- Ga2TeSe (P-6m2): HSE06 calculated minimum direct band gap 1.02 eV, calculated electronic band gap E$_g$ with SOC included 0.88 eV [measured: GaTe0.5Se0.5 (alloy, monoclinic, C2/m): band gap 1.8 eV (nanostructure, photoluminescence)]
- AlLiO$_4$Si (I$\bar{4}$): HSE06 calculated minimum direct band gap 7.60 eV
- AlBa$_2$NbO$_6$ (R$\bar{3}$m): HSE06 calculated minimum direct band gap 4.22 eV, calculated electronic band gap E$_g$ with SOC included 4.22 eV
- InO$_{12}$Sn$_3$Tl$_3$ (P$\bar{1}$): HSE06 calculated minimum direct band gap 1.56 eV
- wolframite-type NbO$_4$Sc: HSE06 calculated minimum direct band gap 5.17 eV [measured: optical gap 4.8 eV (from a fit with excitons, not a Tauc plot, at room temperature, by diffuse reflectance, on a powder)]
- RaBaGaTaO6 (F-43m): HSE06 calculated minimum direct band gap 5.55 eV, calculated electronic band gap E$_g$ with SOC included 5.37 eV
- B$_5$MgO$_{10}$Y (P2$_1$/c): HSE06 calculated minimum direct band gap 8.01 eV
- Ba$_3$Cu$_2$Mg$_2$P$_4$ (P$\bar{3}$m1): HSE06 calculated minimum direct band gap 1.41 eV, calculated electronic band gap E$_g$ with SOC included 0.82 eV, mass density 4.45 g cm⁻³, energy relative to competing phases 3 meV per atom